Calculated properties

formula  space group  system  functional  remark  result  experiment
TaO2  I41/a  V substituting for Ta, 1 in 8  r²SCAN  -  lattice constant a 9.650 Å; lattice constant c 5.993 Å; mean distance from the doped site to its 6 nearest neighbours 2.106 Å; change in volume per atom -0.234 %  -
LaScIn  #129  Cd-for-In substitution, 1-in-8 replacement  r²SCAN  -  lattice constant a 4.833 Å; lattice constant c 7.721 Å; mean distance from the doped site to its 9 nearest neighbours 3.253 Å; change in volume per atom -0.305 %  -
Ba₄Pd₃  #220  -  r²SCAN  -  lattice constant a 9.807 Å  -
Ti₂WIn  #123  -  r²SCAN  -  lattice constant a 3.294 Å; lattice constant c 6.417 Å  -
W₂B  #140  -  r²SCAN  -  lattice constant a 5.563 Å; lattice constant c 4.756 Å  a = 5.564, c = 4.74 Å (tabulated value quoted from Samsonov et al.)
Bi2Te3-type In₂Te₃  -  Ta-for-In substitution, doped with 12.5% tantalum  r2SCAN+rVV10  -  lattice constant a 4.251 Å; lattice constant c 29.93 Å; mean distance from the doped site to its 6 nearest neighbours 2.834 Å; change in volume per atom 1.311 %  -
PdNi  -  film with its surfaces parallel to the (001) planes, t_film ≈ 9 Å, surface ∥ parent {311}_cubic  GGA-PBEsol  -  lattice constant a 2.663 Å; lattice constant b 8.765 Å; mean distance to the nearest neighbour 2.494 Å; height between the outermost atoms 7.138 Å  -
LiCuAl₂Se₄  #121  -  r²SCAN  -  lattice constant a 5.513 Å; lattice constant c 11.63 Å  -
SnGe3O8  P2/m  Se substituting for O (site 3 of 4), 1 in 32  r²SCAN  -  lattice constant a 4.532 Å; lattice constant b 2.986 Å; lattice constant c 9.177 Å; mean distance from the doped site to its 3 nearest neighbours 2.261 Å; change in volume per atom 3.736 %  -
Sc₄Rh₂PdZn  #166  -  r²SCAN  -  lattice constant a 4.603 Å; lattice constant c 22.66 Å  -
Mn₂Fe₃Co  #156  -  GGA-PBEsol  -  lattice constant a 3.939 Å; lattice constant c 4.824 Å  -
InGa7P8  Amm2  -  r²SCAN  -  lattice constant a 7.796 Å; lattice constant b 7.790 Å; lattice constant c 11.01 Å  -
ScAu  #221  Y-for-Sc substitution, 1-in-16 replacement  r²SCAN  -  lattice constant a 3.398 Å; mean distance from the doped site to its 8 nearest neighbours 3.032 Å; change in volume per atom 1.215 %  -
Hf₆VAs₂  #157  -  r²SCAN  -  lattice constant a 7.368 Å; lattice constant c 3.677 Å  -
NiAg₂Cu₄  #107  -  r²SCAN  -  lattice constant a 2.791 Å; lattice constant c 23.27 Å  -
Nb₆SnSe₈  #147  Cl-for-Se substitution (6-fold site), 1-in-16 replacement  GGA-PBEsol  -  lattice constant a 9.917 Å; lattice constant c 3.442 Å; mean distance from the doped site to its 6 nearest neighbours 2.710 Å; change in volume per atom -0.032 %  -
RuNiCu₈Al₂  #156  Pt-for-Ni substitution, 1-in-4 replacement  r²SCAN  -  lattice constant a 4.097 Å; lattice constant c 10.01 Å; mean distance from the doped site to its 8 nearest neighbours 2.583 Å; change in volume per atom 1.165 %  -
Pd₃Se₄  #2  -  GGA-PBEsol  -  lattice constant a 3.842 Å; lattice constant b 6.343 Å; lattice constant c 6.498 Å  -
B8 AlAs  -  Na-for-Al substitution, doped with 6.25% sodium  r²SCAN  -  lattice constant a 3.772 Å; lattice constant c 5.962 Å; mean distance from the doped site to its 6 nearest neighbours 2.759 Å; change in volume per atom 1.445 %  -
Ca₂RhPt₃Si₄  #21  Ge-for-Si substitution (site 3 of 3), 1-in-12 replacement  r²SCAN  -  lattice constant a 5.808 Å; lattice constant b 5.814 Å; lattice constant c 10.16 Å; mean distance from the doped site to its 5 nearest neighbours 2.516 Å; change in volume per atom 0.661 %  -
Sr₃Sc₄O₉  #146  K-for-Sr substitution (site 3 of 3), 1-in-6 replacement  r²SCAN  -  lattice constant a 5.674 Å; lattice constant c 23.76 Å; mean distance from the doped site to its 3 nearest neighbours 2.734 Å; change in volume per atom 0.767 %  -
stannite-type Cu₂CdSnS₄  -  Pd-for-Sn substitution, 1-in-4 replacement  r²SCAN  -  lattice constant a 5.575 Å; lattice constant c 10.74 Å; mean distance from the doped site to its 4 nearest neighbours 2.344 Å; change in volume per atom -1.577 %  -
AlB₃N₄  #160  As-for-N substitution (site 2 of 4), doped with 6.25% arsenic  r²SCAN  -  lattice constant a 2.761 Å; lattice constant c 27.17 Å; mean distance from the doped site to its 3 nearest neighbours 1.913 Å; change in volume per atom 6.714 %  -
Tl2MnSnCl6  R-3  In substituting for Mn, 1 in 4  r²SCAN  not the ground state  lattice constant a 7.440 Å; lattice constant c 18.08 Å; mean distance from the doped site to its 6 nearest neighbours 2.704 Å; change in volume per atom 1.238 %  -